DFT results

We ran r²SCAN on NpNSe (P4/nmm, tetragonal) and found that its ρ is 10.66 g/cm³, its ΔE vs. competing phases is 74 meV atom⁻¹, its E_coh is 5.38 eV/atom and its N(E_F) is 0.26 per eV per atom. We ran VASP (PBEsol) on Si doped with 9×10¹⁴ cm⁻³ As under +0.1% strain (remark: the next with an even envelope) and found that its next-level splitting is 6.18 meV. We ran r²SCAN on LaRh6InGe3 (P-6m2) and found that its formation energy is -0.64 eV/atom. We ran our DFT code (PBEsol) on SiO2: α-quartz with 1 F and 2 H added, in charge state −1, structure eec4d7 and found that its net change in energy since the start is -0.43 eV. When the (110) surface plane of BaLaAu2 (Fm-3m, cubic) is calculated with PBE, the WF is 2.56 eV. We ran NEVPT2 on MgSO4 (Pnma) and found that its d–d excitation energy to the ³T_2(F) state of nickel(II) is 0.79 eV, its ³T1(F) crystal-field transition energy of divalent nickel is 1.43 eV and its ligand-field excitation energy to the ³T_1(P) state of nickel(II) is 3.11 eV. We ran VASP (PBEsol with hybrid band edges) on Ga-doped 4H-SiC (N_Ga = 10^18.45 cm⁻³, T_growth = 1400 °C, anion share = 1) and found that its log₁₀(p/cm⁻³) is 15.29, its log10 of the compensating charge density in e/cm³ is 14.94 and its supersaturation (μ − μ_sat) is 0.399 eV. When CdAlCl4 (P-1) is calculated with HSE06+D3, the formation energy is -1.47 eV/atom. When 3-fold V_O beside the dopant in Si-doped HfO2 (4 nm) on SiO2 (3 nm) is calculated with HSE06 defect levels and relaxation energies in a Poisson and trap-rate device model, the program/erase window is 4.84 V, the log₁₀(retention time/s) is 5.13 and the common logarithm of the time to erase in seconds is -1.25. When RbLuMo2O8 (P-3m1, trigonal) is calculated with r²SCAN, the volume per atom is 19.5 Å^3/atom. We ran PBE on the F–Si(O)–O–Si–CH3 dimer under +1% strain and found that its strain and steric energy penalty is 0.49 eV per dimer. We ran PBE on copper homoepitaxy on the (100) surface with +2% lattice strain, a growth temperature of 560 K and a growth rate of 10 ML/s and found that its terrace diffusion barrier is 0.589 eV and its barrier for diffusion down a step is 0.601 eV. We ran VASP (LDA) on a recoiling thallium atom in −0.95%-strained GaAs and found that its displacement energy E_d is 12.5 eV, its threshold electron energy for displacement is 695 keV, its Frenkel pair formation energy is 5.05 eV and its pair relaxation volume ΔV_rel is -4.63 Å3. When the (010) surface plane of In3SnCl5 (Pc, monoclinic) is calculated with r2SCAN+rVV10, the VBM depth below vacuum is 5.38 eV. When K2PtCl6-type Rb2TeCl6 is calculated with HSE06, the theoretical bandgap energy is 3.17 eV. Experimentally, it has an optical gap of 2.38 eV (300 K, diffuse reflectance). We ran r²SCAN on Cs2SbF5 (Cmcm) and found that its volume per atom is 21.3 Å^3/atom. When Na-doped SnSe (10^19.08 cm⁻³) grown at 310 °C with an anion share of 1 is calculated with VASP (PBEsol with hybrid band edges) (remark: in holes, at the solubility limit), the base-10 logarithm of the doping limit per cm³ is 19.46. We ran r²SCAN on Ba12Ni7 (R-3m, rhombohedral) (remark: the magnetic order is undecided) and found that its maximum local moment m_max is 0.68 μ_B, its net magnetization is 0.06 T, its magnitude of the spin polarization at the Fermi level is 0.0 % and its energy of the lowest non-ferromagnetic order relative to the ferromagnetic state is 2 meV per magnetic atom. We ran r2SCAN+rVV10 on the (10-13) surface plane of Ba2IrPtGa2 (P-6m2, hexagonal) and found that its E_surf is 0.89 J/m². When the (011) surface plane of Sr2Pd2Tl (Immm, orthorhombic) is calculated with r²SCAN, the WF is 2.64 eV. When LAU-framework GaPO4 at a temperature of 270 K and a pressure of 1 bar (Kr/Ar mixture, 10% Kr) is calculated with our DFT code (rVV10), the adsorption selectivity S_ads is 14.3. We ran HSE (25% exact exchange in Si, 33% in Ge) defect energies with mass action on Ge with 25% Si, doped with 10^19.45 cm⁻³ Ga, grown at 900 °C (remark: in holes, at the solubility limit) and found that its base-10 logarithm of the doping limit per cm³ is 20.56. When Au3Pd/Pd/Ag(111) (ε = +2%, T = 150 °C) is calculated with our DFT code (PBE), the d-band center relative to the Fermi level is -2.86 eV, the minimum energy change for swapping with a second-layer atom is 0.18 eV, the adsorption energy of CO is -1.52 eV, the metal–CO stretching wavenumber at the top site is 444 cm-1 and the C-O bond stretching frequency of CO in the on-top position is 2059 cm-1. When the (100) surface of BiCdO2Br (I4mm) (against: water) is calculated with HSE06, with the vacuum from r2SCAN+rVV10, the HSE06 ionisation potential (IP) is 5.79 eV and the electron affinity χ calculated with HSE06 is 3.10 eV. We ran RPBE on platinum on the (0001) face of ruthenium (temperature 180 °C, pressure 10000 Pa) and found that its minimum energy change for swapping with a second-layer atom is 0.93 eV, its energy barrier for O + H is 0.73 eV and its OH + H activation energy (E_a) is 0.31 eV. When Cr3+-doped Rb2LiGaF6 compressed to 1 GPa is calculated with our DFT code and PySCF (cRPA), the ²E excitation energy is 1.539 eV, the ⁴A_2g → ⁴T_2g absorption peak is 1.729 eV and the energy of the emitted photon is 1.539 eV. We ran r2SCAN+rVV10 on the (0001) surface plane of CsC6 (P63/mmc, hexagonal) (another cut of the same face) and found that its E_surf is 0.43 J/m². When GaAlSb2 (P-4m2, tetragonal) is calculated with HSE06, the theoretical bandgap energy is 1.10 eV. We ran r²SCAN on PuNi2Si2 (I4/mmm) and found that its total magnetic moment per atom is 0.00 μB per atom. When K2Pb2O3 (I213, cubic) is calculated with r²SCAN, the formation energy is -1.42 eV/atom. When the (100) surface plane of rock-salt SnAs is calculated with r²SCAN, the WF is 4.28 eV. When layered perovskite K2MgF4 is calculated with HSE06, the theoretical E_g^dir is 8.99 eV.